Computed values

Al2PAs (P3m1), (0001) biaxial strain, ε = +2% | GW (G₀W₀@PBEsol) | computed energy band gap 1.91 eV
SnSiO4 (C2), at 4.5 GPa | PBE (remark: doubtful) | direction-averaged hole mass m_h (harmonic mean) 6.258 m_0
2H-CuGaO2, (0001) biaxial strain, ε = +1% | PBEsol | lowest zone-center optical phonon frequency (negative if imaginary) 51.79 1/cm
rock-salt GaN (Fm-3m) | PBE | modulus of rigidity (Hill average) 139.4 GPa | aggregate Young's modulus Y (VRH) 341.7 GPa | C11 313.2 GPa | C12 155.1 GPa | C44 203.7 GPa; vs experiment: GaN (P63mc): Young's modulus 323 GPa (single crystal, 298 K); GaN (hexagonal, P63mc): shear modulus 121 GPa (Voigt average of measured single-crystal stiffnesses)
MnFePtNi9 (P3m1) | PET-OMat-S (machine-learned potential) | E_f -0.09 eV atom⁻¹
InGe2SbTe5 (P3m1) | rev-vdW-DF2 (remark: doubtful: the gap is so narrow that the bands may be crossed or inverted) | computed energy band gap 0.06 eV
SrRuO3 (I4/mcm), (001) biaxial strain, ε = +1.2% | PBE | atomic volume 12.6 A^3/atom; vs experiment: unstrained SrRuO3 (Pnma): volume 12.08 Å³/atom (diffraction)
NaSrNbBiO6 (F-43m), keeping the NaBaNbBiO6 lattice | r2SCAN | average nearest-neighbor distance 2.200 angstrom | mean Sr-site bond distance (CN = 12) 2.961 angstrom
NaBiTi2O6 (P4mm), +1% biaxial strain in the (001) plane | LDA | lowest zone-center optical phonon frequency (negative if imaginary) 34.59 1/cm | ⟨ε_∞⟩ 6.208 | long-wavelength index of refraction (isotropic average) 2.492 | birefringence (n_e − n_o) -0.069; vs experiment: Na0.5Bi0.5TiO3 (alloy, R3c): refractive index 2.346 (film, at 2066 nm, ellipsometry)
BaBiO2Cl (Cmcm) | LDA | computed energy band gap 3.26 eV; vs experiment: band gap 3.71 eV (powder, UV-vis diffuse reflectance)
MgGeN2 (P3m1) | PET-OMAD-S (machine-learned potential) | C44 46.86 GPa
Al2AsSb (F-43m), (001) biaxial strain, ε = -1% | MACE-MPA-0 (machine-learned potential) | total energy per atom referenced to zero strain 1.295 meV atom⁻¹ | mean in-plane normal stress in the tension-positive convention -0.792 GPa
La2ScAlO6 (Fm-3m) | AM05 | computed energy band gap 3.12 eV
15R-SiC, (0001) biaxial strain, ε = +1.5% | GFN1-xTB (tight binding) | electron effective mass m* 0.56 m_0; vs experiment: unstrained SiC (15R, R3m): electron mass 1 m_e
TaNbSe5 (Amm2), at 1.5 GPa | PBEsol | unit-cell edge length a 4.934 angstrom | lattice parameter b 5.070 angstrom | lattice constant c 15.07 angstrom | theoretical density 5.888 g/cm³ | average nearest-neighbor distance 2.478 angstrom | shortest center-to-vertex distance in the Se coordination polyhedron 2.444 angstrom
InGaAl2Sb4 (P1), P1 ordered phase, 54% dissimilar pairs | HSEsol (remark: doubtful: it includes the strain energy of another functional's geometry) | energy relative to the Cm ordering with 46% unlike pairs 5.104 meV atom⁻¹